First-principles data

Task: estimate the PBE0 result for In2GaAsSb2 (space group No. 119).
Answer: V/N 30.5 Å^3/atom

Task: estimate the MACE-MPA-0+D3(BJ) (machine-learned potential) result for BaSrSb2O4Cl2 (space group Amm2).
Answer: V/N 19.9 Å^3/atom

Task: estimate the HISS result for SrTiPt2Ga (space group No. 119) (-0.5% biaxial strain parallel to (001)) (remark: without LO-TO splitting).
Answer: ω_max(Γ) 244 cm^-1

Q: What does HSE06 give for CdRuPdIn (space group No. 216)?
A: The theoretical Eg is 0.00 eV.

Q: What does r²SCAN give for ordered Mg0.5Zn0.5SiAs2 (space group No. 7)?
A: The mean electronic dielectric constant ε∞ is 9.675 and the zero-frequency electronic refractive index (directional average) is 3.111.

Q: What does r²SCAN give for Ru5Ni (space group No. 187)?
A: The lattice constant a is 2.689 Å, the unit-cell edge length c is 12.55 Å, the crystallographic density Dx is 11.92 g/cm3, the nearest-neighbor distance averaged over all atoms is 2.589 Å, the shortest Ru–neighbor distance in the first coordination shell is 2.559 Å and the largest Ru–ligand distance in the first coordination shell is 2.689 Å.

Task: estimate the r²SCAN+D4 result for SrCaNCl (space group No. 186).
Answer: V/N 20.8 Å^3/atom

Task: estimate the PET-MAD-S 1.6 (machine-learned potential) result for ZrNbSb (space group I4/mmm) (-2% biaxial strain in the (100) plane) (remark: without LO-TO splitting).
Answer: ω_max(Γ) 219 cm^-1

Q: What does PBEsol give for Y2PdCuAl4 (space group No. 38)?
A: The elastic-constant Debye temperature TD is 425.6 K.

Q: What does PET-OMat-S (machine-learned potential) give for TiPd5Zn (space group P4/mmm)?
A: The lowest optical-branch frequency at the BZ center (negative for an imaginary mode) is 93.44 cm^-1.

Q: What does r²SCAN give for Ba2SiO4 (barium orthosilicate) (space group No. 70) (fixed Sr2SiO4 cell) (remark: without LO-TO splitting)?
A: The ω_max(Γ) is 980 cm^-1.
When unstrained Ba2SiO4 (Pnma) is measured, the highest zone-centre phonon is 910 cm⁻¹ (powder, Raman).

Task: estimate the DD-r²SCANH+SOC result for Ag3SiF7 (space group No. 8).
Answer: theoretical direct band gap 5.224 eV

Q: What does TPSS give for HfTiSe4 (space group Pmn21) (remark: doubtful: it includes the strain energy of another functional's geometry)?
A: The enthalpy of formation is -1.08 eV/atom.

Q: What does vdW-DF2 give for SrRuRhAs2 (space group No. 119)?
A: The DOS near EF (about ±0.2 eV) is 0.410 states/eV per atom.

Q: What does GLLB-SC give for SnGe3Se8 (space group P-4)?
A: The me* is 0.52 mₑ.

Task: estimate the N12 result for ordered LiBa0.5Sr0.5P (space group No. 164) (remark: doubtful).
Answer: low-frequency dielectric constant 30.2

Q: What does TM give for ordered CdSe0.5Te0.5 (space group No. 122)?
A: The V/N is 31.3 Å^3/atom.

Q: What does EAM (force field) give for Pd7Al (space group No. 225)?
A: The K0 is 173 GPa.

Task: estimate the r²SCAN result for W2NiAl3 (space group No. 166) (fixed Ta2NiAl3 cell) (remark: without LO-TO splitting).
Answer: ω_max(Γ) 563 cm^-1

Q: What does PBEsol give for ScCu3Ga2O6 (space group No. 164)?
A: The low-frequency dielectric constant is 11.5.

Task: estimate the rVV10 result for GaSF (space group No. 160).
Answer: lowest optical-branch frequency at the BZ center (negative for an imaginary mode) 102.7 cm^-1

Q: What does r²SCAN give for ScRuNiGa (space group No. 216) (fixed ScRuNiAl cell)?
A: The net spin moment is 0.00 μ_B/atom.

Q: What does HSE06 give for ordered Lu2Se2.5S0.5 (space group No. 6)?
A: The average of the 6 shortest interatomic distances from the Lu site is 2.817 Å.

Task: estimate the r²SCAN result for Hf2Ti2N4SO (space group No. 38).
Answer: V/N 16.9 Å^3/atom

Q: What does r²SCAN+SOC give for YZnIn5 (space group No. 123)?
A: The V/N is 24.2 Å^3/atom.

Q: What does PBEsol give for CaSc3 (space group No. 187)?
A: The K0 is 41 GPa.

Q: What does mBEEF give for CuPd2Sn (space group P4/mmm)?
A: The DOS near EF (about ±0.4 eV) is 0.366 states/eV per atom.

Task: estimate the vdW-DF3-opt1 result for Na2SiTeO6 (space group No. 146).
Answer: V/N 11.5 Å^3/atom

Q: What does PBEsol give for SnHgS2 (space group No. 156) (+0.5% uniaxial deformation along [11-20]) (remark: doubtful: it relaxed to a cell whose proportions differ from the given one's by over 8%; without LO-TO splitting)?
A: The ω_max(Γ) is 341 cm^-1.

Q: What does PBEsol give for Y2HfN3 (space group No. 164) (remark: without LO-TO splitting)?
A: The ω_max(Γ) is 523 cm^-1.

Task: estimate the r²SCAN result for LaInC (space group No. 129) (fixed LaInO cell).
Answer: nearest-neighbor distance averaged over all atoms 2.672 Å and average of the 4 shortest interatomic distances from the C site 2.436 Å

Task: estimate the r²SCAN result for Al2Si2S5O (space group No. 8) (remark: doubtful).
Answer: me* 0.45 mₑ